compound	space group	case	theory	remark	result	experiment
monoclinic ZrWSe4	P2/m, no. 10	-	GFN1-xTB (tight binding)	doubtful: it relaxed to a cell whose proportions differ from the given one's by over 8%	DOS near E_F (about ±0.2 eV) 0.839 states/eV per atom; polycrystalline shear modulus in the Voigt-Reuss-Hill approximation 19.13 GPa; Hill-averaged Young's modulus 49.41 GPa	-
tetragonal Sn2Mg3As2O2	I4/mmm, no. 139	-	PBE	-	DOS near E_F (about ±0.2 eV) 0.053 states/eV per atom	-
NiSi2	Fm-3m	-	LDA	-	DOS near E_F (about ±0.2 eV) 0.293 states/eV per atom; average Fermi velocity 6.700 10⁵ m/s; intraband plasma frequency ω_p (isotropic average) 5.596 eV; ρ_0λ averaged over transport directions 12.71 10⁻¹⁶ Ω m²	plasma energy = 4.6 eV
orthorhombic HfSi	Cmmm, no. 65	constrained to the TiSi lattice	r2SCAN	doubtful	DOS near E_F (about ±0.2 eV) 0.304 states/eV per atom	-
orthorhombic Ti3TaIrCu5	Amm2, no. 38	under 8 GPa	LAK	-	DOS near E_F (about ±0.2 eV) 0.423 states/eV per atom	-
trigonal ordered InP0.25Sb0.75	P3m1, no. 156	-	vdW-DF2	-	DOS near E_F (about ±0.2 eV) 0.092 states/eV per atom	-
rhombohedral La2CoNi	R3m, no. 160	-	TPSS	-	DOS near E_F (about ±0.2 eV) 1.179 states/eV per atom	-
tetragonal FeCo2Mn	P4mm, no. 99	-	revPBE	doubtful	DOS near E_F (about ±0.2 eV) 1.313 states/eV per atom; average Fermi velocity 2.545 10⁵ m/s; spin polarisation near the Fermi level -21.03 %; max. atomic spin moment m_s 2.069 μ_B	-
hexagonal ordered NiAs0.5Sb0.5	P-6m2, no. 187	-	PBEsol	-	DOS near E_F (about ±0.2 eV) 0.527 states/eV per atom; average Fermi velocity 5.775 10⁵ m/s; polycrystalline shear modulus in the Voigt-Reuss-Hill approximation 47.29 GPa; Hill-averaged Young's modulus 127.6 GPa; elastic modulus C11 199.7 GPa; elastic modulus C12 115.7 GPa	-
HgPbO3	R32	-1% biaxial strain in the (0001) plane	PBE	doubtful	DOS near E_F (about ±0.2 eV) 0.149 states/eV per atom	-
trigonal AgCuAl	P3m1, no. 156	-	LAK	-	DOS near E_F (about ±0.2 eV) 0.279 states/eV per atom; average Fermi velocity 9.825 10⁵ m/s	-
orthorhombic SrCaZrPtO6	Pmmm, no. 47	-	LDA	doubtful	DOS near E_F (about ±0.2 eV) 0.249 states/eV per atom	-
rhombohedral Zr5C2N3	R-3m, no. 166	(0001) plane strained biaxially by +3%, remaining dimensions unchanged	r2SCAN	-	DOS near E_F (about ±0.2 eV) 0.252 states/eV per atom; energy relative to the unstrained structure 39.65 meV per atom; ⟨σ_∥⟩ (tension positive) 16.07 GPa	-
HfTaSe4	-	isolated sheet, isotropic in-plane strain of -2%	LDA	-	DOS near E_F (about ±0.2 eV) 0.364 states/eV per atom	-
L1₁-ordered PtCu	-	-	PBE	-	DOS near E_F (about ±0.2 eV) 0.428 states/eV per atom; average Fermi velocity 7.388 10⁵ m/s	-
MoZrTaS6	-	isolated sheet, constrained to the MoZrTaSe6 lattice	LDA (VWN)	-	DOS near E_F (about ±0.2 eV) 0.706 states/eV per atom; max. atomic spin moment m_s 0.788 μ_B	-